L12 Pt3Sn [#221] was studied in PBEsol, where its formation energy per atom equals -0.4 eV per atom. Measurements on it find a formation enthalpy of -200 kJ/mol (give or take 0.022, at 298 K, by direct calorimetry).

Within PET-OMAD-S (machine-learned potential), Ru3OsAl4 [Im-3m] is found to have a formation energy per atom of -0.6 eV per atom.

Within PET-MAD-S 1.6 (machine-learned potential), GaB2P3 [P3m1] is found to have a formation energy per atom of -0.3 eV per atom.

AlBNAs [#160] was studied in PET-OMat-S (machine-learned potential), where its formation energy per atom equals -0.6 eV per atom.

Within PET-MAD-S 1.6 (machine-learned potential), CaSnF6 [Fm-3m] is found to have a formation energy per atom of -3.3 eV per atom.

ScGaPAs [#156] was studied in PW91, where its formation energy per atom equals -0.6 eV per atom.

Within LDA, NaAs3 [#166] is found to have a formation energy per atom of 0.4 eV per atom.

InAl2P2Sb [#156] was studied in LDA, where its formation energy per atom equals -0.3 eV per atom.

AlBPSb [#156] was studied in LDA, where its formation energy per atom equals -0.1 eV per atom.

Within PBEsol, Hf3ZrN4 [#187] is found to have a formation energy per atom of -1.9 eV per atom.

Within r2SCAN, CaSi2 [I4/mmm] is found to have a formation energy per atom of 0.1 eV per atom. In the lab, CaSi2 (R-3m) shows a formation enthalpy of -151 kJ/mol.

Heusler TiFe2Sn [Fm-3m] was studied in r2SCAN, where its formation energy per atom equals -0.1 eV per atom.